Calculated properties

| Compound | Symmetry | System | Functional | Remark | Result | measured |
|---|---|---|---|---|---|---|
| lead-tin yellow type I (Pb2SnO4) | P4_2/mbc | external pressure of 4 GPa | AM05 | doubtful | hole eff. mass (directional harmonic avg.) 1.093 m0 | - |
| SnBi2Te4 | I-4m2 | - | PET-OMat-S (machine-learned potential) | - | heat of formation -0.1 eV per atom | SnBi2Te4 (R-3m): formation enthalpy = -170.5 kJ/mol (298 K, EMF) |
| CdAgZn2 | Fm-3m | - | DFT (PBE) | - | volume per atom 17 Å^3/atom | - |
| W2MoO9 | Cmmm | shear strain of +2.25% between the [010] and [100] directions | DFT (PBEsol) | doubtful: the gap is so narrow that the bands may be inverted | CBM effective mass 0.22 m0 | - |
| SnSiO4 | Cc | uniaxial [100] strain of -1.5%, laterally clamped | DFT (PBE) | - | average nearest-neighbor distance ⟨dNN⟩ 1.738 Å; minimum distance from Si to its nearest neighbors 1.622 Å; maximum first-shell bond length around silicon 1.638 Å | - |
| In4N3As | Pmm2 | - | GFN1-xTB (tight binding) | - | volume per atom 19 Å^3/atom | - |
| fcc In | - | - | r2SCAN meta-GGA | - | volume per atom 26 Å^3/atom | In (I4/mmm): volume = 26.02 Å³/atom (diffraction) |
| SiC3 | P-4m2 | +4.5% biaxial strain in the (001) plane, other dimensions held | DFT (PBEsol) | - | E(ε) − E(0) 60.71 meV/atom; average in-plane stress (σxx + σyy)/2 (tensile > 0) 25.31 GPa | - |